DFT results

Mn3Cu (Pmmn), -1.5% uniaxial strain along [001] | GGA-PBEsol (remark: doubtful) | magnetization M: 0.21 μ_B/atom
orthorhombic HfPb₂ (Cmcm) | optB88-vdW (remark: doubtful) | density of states N(E) averaged over approximately EF ± 0.2 eV: 0.397 states/eV per atom
cubic Ba₂AlNbO₆ (Fm-3m) | GGA-PBEsol | Hill-averaged shear modulus GH: 104.5 GPa | Hill Young's modulus EH: 261.2 GPa | elastic stiffness constant C11: 275.7 GPa | elastic stiffness constant C12: 122.7 GPa | elastic stiffness constant C44: 128.9 GPa
β-acetonitrile (C₂H₃N), +4.5% uniaxial strain along [010] | CHGNet 0.3.0+D3(BJ) (machine-learned potential) | mean atomic volume: 10.0 Å3/atom [observed: unstrained C2H3N (Cmc21): volume = 10.74 Å³/atom (206 K, diffraction)]
monoclinic MnCo₄Pt (P2/m) | r²SCAN | avg. NN distance at the Pt site (12 neighbors): 2.627 Å
BaB2HfO6 (R-3) | MACE-MPA-0+D3(BJ) (machine-learned potential) | formation enthalpy: -3.20 eV per atom
tetragonal MgMoIr₂ (P4/mmm) | GGA-PBEsol | density of states N(E) averaged over approximately EF ± 0.2 eV: 0.593 states/eV per atom | average vF: 5.703 10⁵ m/s | Hill-averaged shear modulus GH: 121.3 GPa | Hill Young's modulus EH: 304.6 GPa | elastic stiffness constant C11: 434.1 GPa | elastic stiffness constant C12: 81.42 GPa
orthorhombic C₁₀H₄F₂O₂S (Pnma), at 1.5 GPa | TASK (remark: doubtful: the result may have an error that comes from the set-up or the analysis) | average electron effective mass: 3.79 m0